First-principles data

At the PBE+D3(BJ) level, vanadium incorporated on the molybdenum sublattice in WMoSSe$_3$ (P3m1, No. 156) (sublattice concentration 1/4) (remark: doubtful) shows a calculated largest gap near E$_F$ of 0.574 eV.
According to HSE06@PBE, Li6Cl5Br (P2/m) has a calculated largest gap near E$_F$ of 6.890 eV and a calculated electronic gap between occupied and empty levels of 6.890 eV.
At the SCAN level, a Vac$_{\mathrm{O}}$ (q = 0) center (next to 1 Mg and 3 Zn) in ordered Mg$_{0.5}$Zn$_{0.5}$O (Cm, No. 8) (32-atom supercell at -2% (10$\bar{1}$0) epitaxial strain) shows a calculated largest gap near E$_F$ of 2.553 eV and a calculated electronic gap between occupied and empty levels of 2.553 eV. In experiments on Mg0.5Zn0.5O (alloy, P63mc), the band gap is 4.5 eV (film).
According to HSEsol, a neutral Al vacancy (3-fold site) in La3Al3N2O6 (Cm) (28-atom cell) has a calculated largest gap near E$_F$ of 2.458 eV, a calculated electronic gap between occupied and empty levels of 1.133 eV, a total magnetic moment per cell of 1 μ_B and a maximum site-projected spin moment of 0.332 μ_B.
According to HSE03, Sr$_2$SnS$_4$ (Ama2, No. 40) has a calculated largest gap near E$_F$ of 3.414 eV and a calculated electronic gap between occupied and empty levels of 3.414 eV.
According to GGA-PBE, a neutral Pb-on-Eu antisite in EuPbTe2 (R-3m) (28-atom cell) has a calculated largest gap near E$_F$ of 0.217 eV and a calculated electronic gap between occupied and empty levels of 0.217 eV.
At the LDA level, an In$_{\mathrm{Ge}}$ center in germanium nitride (I$\bar{4}$3d, No. 220) (dopant: In, 16.7%) shows a calculated largest gap near E$_F$ of 1.359 eV and a calculated electronic gap between occupied and empty levels of 0.000 eV.
At the LDA level, a Vac$_{\mathrm{N}}$ (q = 0) center in Ge$_2$SiN$_4$ (I$\bar{4}$2d, No. 122) (periodic cell with 28 atoms) (remark: doubtful: the moment doesn't fit the electron count, so bands are partly filled on this k-mesh) shows a calculated largest gap near E$_F$ of 0.979 eV and a calculated electronic gap between occupied and empty levels of 0.000 eV.
At the r²SCAN level, a neutral Te vacancy (next to 3 Bi) in a sheet of MnBi2Te4 (28-atom cell) shows a calculated largest gap near E$_F$ of 0.339 eV and a calculated electronic gap between occupied and empty levels of 0.339 eV.
At the HSE06@PBE level, Si$_2$CO$_6$ (C2, No. 5) shows a calculated largest gap near E$_F$ of 8.512 eV and a calculated electronic gap between occupied and empty levels of 8.512 eV.
At the HSE06@PBE level, N substituting for O (site 2 of 2) in GeSiO4 (C2221) (12.5% N) (remark: doubtful) shows a calculated largest gap near E$_F$ of 2.970 eV.
According to GGA-PBE, a H$_{\mathrm{i}}$ (q = 0) center in calcium sulfide (I4/mmm, No. 139) (32-atom supercell at -1.5% (001) epitaxial strain) has a calculated largest gap near E$_F$ of 0.938 eV and a calculated electronic gap between occupied and empty levels of 0.555 eV. In the lab, undoped CaS (NaCl type, Fm-3m) shows a band gap of 4.43 eV (single crystal, 2 K, indirect, X conduction band to Gamma valence band).
At the MS2 level, a C$_{\mathrm{i}}$ (q = 0) center in HfSiC$_2$ (R3m, No. 160) (+2.25% biaxial strain in the (0001) plane of the ordered structure, 28-atom supercell) (remark: doubtful) shows a calculated largest gap near E$_F$ of 0.308 eV.
According to GGA-PBEsol, a Ti$_{\mathrm{Ta}}$ center in LiNbO3-type lithium tantalate (sublattice concentration 1/8) has a calculated largest gap near E$_F$ of 3.466 eV and a calculated electronic gap between occupied and empty levels of 0.000 eV. Experiment gives undoped LiTaO3 (R3c) a band gap of 4.6 eV.
At the r²SCAN+rVV10 level, a C$_{\mathrm{i}}$ (q = 0) center in smithsonite (zinc carbonate) (R$\bar{3}$c, No. 167) (periodic cell with 40 atoms) shows a calculated largest gap near E$_F$ of 2.364 eV and a calculated electronic gap between occupied and empty levels of 2.364 eV.
At the HSE06@PBE level, ordered W$_{0.25}$Mo$_{0.75}$Te$_2$ (Pmm2, No. 25) shows a calculated largest gap near E$_F$ of 1.142 eV and a calculated electronic gap between occupied and empty levels of 1.142 eV.
At the GGA-PBE level, ordered AlP$_{0.5}$Sb$_{0.5}$ (P$\bar{4}$m2, No. 115) shows a calculated largest gap near E$_F$ of 0.612 eV and a calculated electronic gap between occupied and empty levels of 0.612 eV.
At the LDA level, a neutral As-on-Al antisite (next to 2 As and 2 Sb) in Al3As2Sb (Imm2) (30-atom cell) shows a calculated largest gap near E$_F$ of 0.357 eV and a calculated electronic gap between occupied and empty levels of 0.309 eV.
At the GGA-PBE level, a Vac$_{\mathrm{N}}$ (q = 0) center (site 1 of 6) in ordered In$_{0.5}$Ga$_{0.5}$N (P3m1, No. 156) (periodic cell with 36 atoms) shows a calculated largest gap near E$_F$ of 0.580 eV and a calculated electronic gap between occupied and empty levels of 0.000 eV. Measurements on In0.5Ga0.5N (alloy, wurtzite, P63mc) find a band gap of 1.75 eV (film, 295 K, optical absorption).
At the HSE03 level, a W$_{\mathrm{Mo}}$ center (next to 6 Te) in MoSeTe (P$\bar{6}$m2, No. 187) (sublattice concentration 1/8) shows a calculated largest gap near E$_F$ of 0.858 eV and a calculated electronic gap between occupied and empty levels of 0.858 eV.
At the AM05 level, Sn$_2$GeSiO$_8$ (Cmmm, No. 65) shows a calculated largest gap near E$_F$ of 1.171 eV and a calculated electronic gap between occupied and empty levels of 1.171 eV.
At the GGA-PBEsol level, a Vac$_{\mathrm{Zn}}$ (q = 0) center in IGZO (R3m, No. 160) (periodic cell with 28 atoms) shows a calculated largest gap near E$_F$ of 1.416 eV and a calculated electronic gap between occupied and empty levels of 0.017 eV. As measured, undoped InGaZnO4 (phase not stated) has a band gap of 3.4 eV.
According to GGA-PBEsol, Bi substituting for Ti in rutile TiO2 (P42/mnm) (1 in 8) (remark: doubtful) has a calculated largest gap near E$_F$ of 0.623 eV. Experimentally, undoped TiO2 (rutile, P42/mnm) has a band gap of 3.0 eV (bulk).
According to HSEsol, ordered WS$_{0.5}$Se$_{1.5}$ (P3m1, No. 156) has a calculated largest gap near E$_F$ of 1.341 eV and a calculated electronic gap between occupied and empty levels of 1.341 eV.
At the r²SCAN level, a Br$_{\mathrm{Se}}$ center in GeSiS$_2$Se$_2$ (P1, No. 1) (sublattice concentration 1/12) shows a calculated largest gap near E$_F$ of 0.690 eV and a calculated electronic gap between occupied and empty levels of 0.672 eV.
At the r²SCAN level, P substituting for O (site 3 of 3) in Na14Mn2O9 (P-3) (1 in 9) shows a calculated largest gap near E$_F$ of 0.273 eV and a calculated electronic gap between occupied and empty levels of 0.000 eV.
At the HSE06@PBE level, a Mg$_{\mathrm{Cd}}$ center (site 3 of 6) in ordered CdS$_{0.5}$Se$_{0.5}$ (P3m1, No. 156) (sublattice concentration 1/18) shows a calculated largest gap near E$_F$ of 1.510 eV and a calculated electronic gap between occupied and empty levels of 1.510 eV.
According to PBE+SOC, a Vac$_{\mathrm{P}}$ (q = 0) center in gallium phosphide (R$\bar{3}$m, No. 166) (28-atom supercell at +0.75% (0001) epitaxial strain) has a calculated largest gap near E$_F$ of 0.613 eV and a calculated electronic gap between occupied and empty levels of 0.000 eV. When undoped GaP (phase not stated) is measured, the band gap is 2.34 eV (0 K value listed with Varshni parameters).
At the PBE0 level, 3C-SiC (F-43m) shows a calculated largest gap near E$_F$ of 2.989 eV and a calculated electronic gap between occupied and empty levels of 2.989 eV. In experiments on it, the band gap is 2.3 eV (3C, indirect).
At the HSEsol level, Mg3ZnS3O (Amm2) shows a calculated largest gap near E$_F$ of 3.109 eV and a calculated electronic gap between occupied and empty levels of 3.109 eV.
At the r²SCAN level, γ-lithium boron nitride shows a calculated largest gap near E$_F$ of 3.824 eV and a calculated electronic gap between occupied and empty levels of 3.824 eV.
At the PBEsol+D3 level, cadmium thioaluminate (I$\bar{4}$, No. 82) shows a calculated largest gap near E$_F$ of 2.970 eV and a calculated electronic gap between occupied and empty levels of 2.970 eV. Measurements on it find an optical gap of 3.94 eV (assuming a direct transition, at 85 K, from optical transmittance and reflectance, on a single crystal).